{"formula": "tantalum phosphide", "sg": "I41md, tetragonal", "xc": "LDA", "remark": "doubtful: it includes the strain energy of another functional's geometry", "ΔH_f [eV/atom]": -1.03}
{"formula": "intermetallic TaNbAu8Ag2", "sg": "P4/mmm, tetragonal", "case": "1 + 1 superlattice", "xc": "TPSS", "remark": "doubtful: it includes the strain energy of another functional's geometry", "ΔH_f [eV/atom]": -0.07}
{"formula": "MgZnC", "sg": "P4/nmm", "case": "1 + 1 superlattice", "xc": "PBEsol", "ΔH_f [eV/atom]": 0.45}
{"formula": "Ti2ZnO (titanium zinc oxide)", "sg": "Cmcm, orthorhombic", "xc": "r²SCAN", "ΔH_f [eV/atom]": -1.48}
{"formula": "ScTiGa", "sg": "P4/nmm", "xc": "optPBE-vdW", "remark": "doubtful: it includes the strain energy of another functional's geometry", "ΔH_f [eV/atom]": -0.43}
{"formula": "InGaAl2Sb4 (indium gallium aluminum antimonide)", "sg": "P222, orthorhombic", "xc": "PBEsol", "ΔH_f [eV/atom]": 0.02}
{"formula": "intermetallic Co2NiCuAl4", "sg": "Pmm2, orthorhombic", "xc": "SevenNet-0 (machine-learned potential)", "ΔH_f [eV/atom]": -0.54}
{"formula": "SrNiRuGe2 (strontium nickel ruthenium germanide)", "sg": "I-4m2, tetragonal", "xc": "SevenNet-0 (machine-learned potential)", "ΔH_f [eV/atom]": -0.56}
{"formula": "MnCo3", "sg": "P4/mmm", "xc": "r²SCAN", "remark": "doubtful: it includes the strain energy of another functional's geometry", "ΔH_f [eV/atom]": -0.11}
{"formula": "In2Se2TeS", "sg": "Cm, monoclinic", "case": "1 + 1 superlattice", "xc": "PBEsol", "ΔH_f [eV/atom]": -0.31}
{"formula": "intermetallic TiAg", "sg": "Pmma, orthorhombic", "observed": "TiAg (P4/nmm): formation enthalpy = -3.199 kJ/mol, or -0.01658 eV/atom (powder, direct synthesis calorimetry)", "xc": "MACE-MPA-0 (machine-learned potential)", "ΔH_f [eV/atom]": 0.09}
{"formula": "GeBiSe", "sg": "C2/m, monoclinic", "xc": "TM", "remark": "doubtful: it includes the strain energy of another functional's geometry", "ΔH_f [eV/atom]": -0.07}
{"formula": "ZrNi2SiGe", "sg": "I4mm", "case": "3 + 3 superlattice", "xc": "PBEsol", "ΔH_f [eV/atom]": -0.77}
{"formula": "TiCo2AsP", "sg": "P-3m1, trigonal", "case": "2 + 2 superlattice", "xc": "SevenNet-l3i5 (machine-learned potential)", "ΔH_f [eV/atom]": -0.67}
{"formula": "SnSi2Ge2C", "sg": "Pm, monoclinic", "case": "1 + 1 superlattice", "xc": "HSE06", "remark": "doubtful: it includes the strain energy of another functional's geometry", "ΔH_f [eV/atom]": 0.38}
{"formula": "intermetallic CoIrPt2Cu2", "sg": "C2/m, monoclinic", "case": "1 + 1 superlattice", "xc": "BEEF-vdW", "remark": "doubtful: it includes the strain energy of another functional's geometry", "ΔH_f [eV/atom]": 0.03}
{"formula": "Cr2NiB2 (chromium nickel boride)", "sg": "Immm, orthorhombic", "xc": "PBEsol", "ΔH_f [eV/atom]": -0.43}
{"formula": "intermetallic YLu", "sg": "P-3m1, trigonal", "case": "2 + 2 superlattice", "xc": "r²SCAN", "ΔH_f [eV/atom]": 0.01}
{"formula": "intermetallic Mn2Mo2Fe", "sg": "P4/m, tetragonal", "case": "1 + 1 superlattice", "xc": "SevenNet-l3i5 (machine-learned potential)", "ΔH_f [eV/atom]": 0.04}
{"formula": "HfTaS2Se2", "sg": "Cm, monoclinic", "xc": "vdW-DF3-opt1", "remark": "doubtful: it includes the strain energy of another functional's geometry", "ΔH_f [eV/atom]": -1.25}
{"formula": "intermetallic Ni6MnBi", "sg": "Fm-3m, cubic", "case": "1 + 1 superlattice", "xc": "HSE06", "remark": "doubtful: it includes the strain energy of another functional's geometry", "ΔH_f [eV/atom]": -0.04}
{"formula": "Ag2AlInSe4 (silver aluminum indium selenide)", "sg": "Pm, monoclinic", "case": "1 + 1 superlattice", "xc": "PET-OMat-S (machine-learned potential)", "ΔH_f [eV/atom]": -0.45}
{"formula": "Pt6AlGa", "sg": "Fm-3m", "case": "1 + 1 superlattice", "xc": "PBEsol", "ΔH_f [eV/atom]": -0.58}
{"formula": "cubic calcium metasilicate perovskite", "observed": "CaSiO3 (wollastonite, P-1): formation enthalpy = -1630 kJ/mol, or -3.379 eV/atom (298 K, derived from reaction equilibria, phase equilibrium experiments)", "xc": "SCAN", "ΔH_f [eV/atom]": -3.16}
{"formula": "Cu4TiGeSe6", "sg": "Cm, monoclinic", "xc": "SCAN", "remark": "doubtful: it includes the strain energy of another functional's geometry", "ΔH_f [eV/atom]": -0.45}
{"formula": "intermetallic Ba2La4FeCo", "sg": "R3m, rhombohedral", "case": "1 + 1 superlattice", "xc": "WC", "remark": "doubtful: it includes the strain energy of another functional's geometry", "ΔH_f [eV/atom]": 0.13}
{"formula": "BaSrZr2As4 (barium strontium zirconium arsenide)", "sg": "P-3m1, trigonal", "case": "2 + 2 superlattice", "xc": "SevenNet-0 (machine-learned potential)", "ΔH_f [eV/atom]": -1.12}
{"formula": "AlGaTe3 (aluminum gallium telluride)", "sg": "Imm2, orthorhombic", "case": "1 + 1 superlattice", "xc": "r²SCAN", "ΔH_f [eV/atom]": -0.46}
{"formula": "D023 titanium trialuminide", "observed": "TiAl3 (DO22, I4/mmm): formation enthalpy = -146.4 kJ/mol (298 K)", "xc": "PBEsol", "ΔH_f [eV/atom]": -0.42}
{"formula": "Pb3SnSeSTe2", "sg": "Pm, monoclinic", "case": "2 + 2 superlattice", "xc": "WC", "remark": "doubtful: it includes the strain energy of another functional's geometry", "ΔH_f [eV/atom]": -0.40}
{"formula": "germanium disulfide", "sg": "P42/nmc, tetragonal", "observed": "GeS2 (P21/c): formation enthalpy = -125 kJ/mol (at 298 K, by fluorine bomb calorimetry)", "xc": "r²SCAN", "remark": "doubtful: it includes the strain energy of another functional's geometry", "ΔH_f [eV/atom]": -0.37}
{"formula": "Sc2Te3", "sg": "I41md", "xc": "SevenNet-0 (machine-learned potential)", "ΔH_f [eV/atom]": -1.02}